Computed values

Cd2SeTe [R3m, No. 160], -2% biaxial strain in the (0001) plane by PBE (remark: without LO-TO splitting) → ω_max(Γ) 166 1/cm
GeSi3 [R3m], +1.2% biaxial strain in the (0001) plane by PBEsol (remark: without LO-TO splitting) → ω_max(Γ) 478 1/cm; vs experiment: Si0.75Ge0.25 (diamond-type random alloy, Fd-3m): highest zone-centre phonon = 502 cm⁻¹ (film, 300 K, Raman scattering)
ZnTlGaO4 [R3m] by SevenNet-l3i5+D3(BJ) (machine-learned potential) (remark: without LO-TO splitting) → ω_max(Γ) 580 1/cm
ZrN (zirconium nitride) [Fm-3m, No. 225], on the lattice of TiN by PBEsol (remark: without LO-TO splitting) → ω_max(Γ) 728 1/cm
Al2GaAs3 [I-4m2] by SevenNet-l3i5 (machine-learned potential) (remark: without LO-TO splitting) → ω_max(Γ) 365 1/cm
SnSi2Ge3 [I-4m2, No. 119], +1.5% biaxial strain in the (001) plane by r2SCAN (remark: without LO-TO splitting) → ω_max(Γ) 383 1/cm
CaF2 (calcium fluoride) [Fm-3m, No. 225], +2% biaxial strain in the (001) plane by PBEsol (remark: without LO-TO splitting) → ω_max(Γ) 325 1/cm; vs experiment: unstrained CaF2 (fluorite, Fm-3m): highest zone-centre phonon = 320 cm⁻¹ (Raman spectroscopy)
PtZrS2Se2 [P3m1, No. 156] by r²SCAN+D3(BJ) (remark: without LO-TO splitting) → ω_max(Γ) 328 1/cm